First-principles data

In the lab, NaSbS2 (C2/c) shows an optical gap of 1.73 eV (at room temperature, by diffuse reflectance, on a powder). DFT (PBEsol) gives monoclinic NaSbS2 (space group #15) a theoretical Eg of 0.47 eV.
Experiment gives ZnSnAs2 (I-42d) a band gap of 0.75 eV. QSGW with the vertex gives chalcopyrite ZnSnAs2 (space group #122) (on the r2SCAN+rVV10 structure) a theoretical Eg of 0.85 eV.
As measured, CsCuZrS3 (Cmcm) has a band gap of 1.42 eV (diffuse reflectance). LAK gives CsCuZrS3 (space group #63) (on the r2SCAN structure) a theoretical Eg of 0.96 eV.
Experiment gives CuAlSe2 (I-42d) a band gap of 2.67 eV (chalcopyrite). an optimally tuned hybrid with spin-orbit coupling predicts that chalcopyrite CuAlSe2 (on the r2SCAN structure) has a theoretical Eg of 2.56 eV.
In experiments on Cd2GeO4 (Pnma), the band gap is 3.15 eV (indirect). G0W0 from r2SCAN gives olivine-type Cd2GeO4 (space group #62) (on the r2SCAN structure) a theoretical Eg of 3.27 eV.
In experiments on K2Sn2S5 (C2/c), the band gap is 2.36 eV (monoclinic). DFT (PBE) predicts that K2Sn2S5 (space group #15) has a theoretical Eg of 1.38 eV.
In the lab, NaSb (P21/c) shows a band gap of 0.82 eV. DFT (PBE) predicts that NaSb (space group #14) has a theoretical Eg of 0.38 eV.
Experimentally, TlHgCl3 (Pnma) has a band gap of 2.74 eV (single crystal, 292 K, optical absorption edge). MS2 gives TlHgCl3 (space group Pnma) a theoretical Eg of 3.00 eV.
HSE06 hybrid DFT predicts that spinel FeCr2S4 (space group Fd-3m) has a theoretical Eg of 1.79 eV.
In experiments on SrGeO3 (Pm-3m), the band gap is 2.7 eV (cubic perovskite). PBE0 gives SrGeO3 (space group Pm-3m) a theoretical Eg of 2.80 eV.
In the lab, GeS2 (phase not stated) shows a band gap of 3.4 eV. HISS gives beta-GeS2 (on the r2SCAN+rVV10 structure) a theoretical Eg of 3.99 eV.
rVV10 predicts that Na2CdGe2S6 (space group #9) has a theoretical Eg of 1.91 eV.
r2SCAN+D4 predicts that La2ZrS5 (space group #62) has a theoretical Eg of 1.42 eV.
When Sr2MgSi2O7 (P-421m) is measured, the optical gap is 7.29 eV (powder, 10 K, host exciton peak in synchrotron VUV excitation spectrum). PBE0 gives Sr-åkermanite (Sr2MgSi2O7) (on the r2SCAN structure) a theoretical Eg of 7.06 eV.
Experiment gives LiZnP (F-43m) a band gap of 2.12 eV (95 K). CAM-B3LYP predicts that half-Heusler LiZnP (on the r2SCAN structure) has a theoretical Eg of 4.51 eV.
Experimentally, SrO (Fm-3m) has a band gap of 5.8 eV. G0W0 from r2SCAN predicts that rocksalt SrO (space group #225) (on the r2SCAN structure) has a theoretical Eg of 5.65 eV.
r2SCAN+D3 predicts that Ni3(BO3)2 kotoite (remark: D3 may have made this false) has a theoretical Eg of 2.52 eV.
r2SCANh gives LiZnPO4 (space group Cc) a theoretical Eg of 5.98 eV.
G0W0 from r2SCAN, plus r2SCAN's shift by spin-orbit coupling predicts that tetragonal CsAuCl3 perovskite (space group #139) (on the r2SCAN+rVV10 structure) has a theoretical Eg of 1.11 eV.
When Tb4GaSbS9 (Aea2) is measured, the band gap is 2.44 eV (orthorhombic). DD-r2SCANH predicts that Tb4GaSbS9 (space group Aea2) (on the r2SCAN structure) (remark: 4f levels left out) has a theoretical Eg of 3.40 eV.
Experimentally, Eu3S4 (I-43d) has an optical gap of 1.7 eV (Th3P4 type, optical absorption edge). DFT (PBEsol) gives Eu3S4 (space group #220) a theoretical Eg of 0.00 eV.
evGW0 gives K3B6O10Br (space group #160) (on the r2SCAN structure) a theoretical Eg of 8.93 eV.
Experimentally, SrTa2O6 (Pnma) has a band gap of 4.4 eV (powder, diffuse-reflection absorption spectroscopy). DFT (PBE) gives α-SrTa2O6 a theoretical Eg of 3.29 eV.
In the lab, SbSBr (Pnma) shows a band gap of 2.22 eV (SbSI type). G0W0 from PBE gives SbSBr (space group #62) (on the r2SCAN+rVV10 structure) a theoretical Eg of 2.47 eV.